Calculated properties

BaAu2Sn [No. 166] by PBEsol -> elastic Debye temperature 152.4 K
ordered Ba0.75Sr0.25O [No. 65] by r2SCAN -> elastic Debye temperature 324.4 K
Ti6TaMoCu4 [No. 139] by EAM (force field) (remark: doubtful: it relaxed to a cell whose proportions differ from the given one's by over 8%) -> elastic Debye temperature 338.6 K
TaRhZn2 [No. 35] by PBEsol -> elastic Debye temperature 328.3 K
GaSiO3 [P-31m] by PBEsol -> elastic Debye temperature 618.5 K
La3B4 [No. 71] by PBEsol -> elastic Debye temperature 255.7 K
ZrIrGe [No. 62] by r2SCAN -> elastic Debye temperature 373.7 K [measured: Debye temperature 374 K (polycrystal, calorimetric, T^3 term of low-temperature specific heat)]
Ga2Si2O7 [No. 12] by r2SCAN -> elastic Debye temperature 465.3 K
CsK2Cl3 [No. 71] by PBEsol -> elastic Debye temperature 183.2 K
Ca5MgTe6 [No. 12] by SevenNet-l3i5 (machine-learned potential) -> elastic Debye temperature 216.6 K
Pd4Cu [No. 69] by PBEsol -> elastic Debye temperature 298.3 K
MgHg3STe3 [No. 38] by PBEsol -> elastic Debye temperature 145.6 K
Pt3Ir2Co [No. 65] by MACE-MPA-0 (machine-learned potential) -> elastic Debye temperature 340.6 K
Ca12SnSi3O4 [Im-3m] by PBEsol -> elastic Debye temperature 497.3 K
Ti2ZrNi4Si4 [No. 71] by PBEsol -> elastic Debye temperature 603.4 K
LaTaN2O [No. 11] by PBEsol -> elastic Debye temperature 312.5 K
Sc4SbTeSe2 [No. 10] by HSE06 -> elastic Debye temperature 341.2 K
Li4SiGeS6 [No. 8] by PET-MAD-S 1.6 (machine-learned potential) -> elastic Debye temperature 334.0 K
Ti8Ir2Ga [No. 12] by PBEsol -> elastic Debye temperature 351.4 K
IrCu [No. 12] by PBEsol -> elastic Debye temperature 344.0 K
BaPtGaSnGe [No. 39] by PBEsol -> elastic Debye temperature 248.2 K
Ti2Co3Cu3 [Fmmm] by MACE-MPA-0 (machine-learned potential) -> elastic Debye temperature 453.4 K
FePtCo2Mn8 [No. 6] by r2SCAN (remark: doubtful) -> elastic Debye temperature 290.8 K
HfSnS4 [No. 74] by PET-MAD-S 1.6+D3(BJ) (machine-learned potential) -> elastic Debye temperature 275.2 K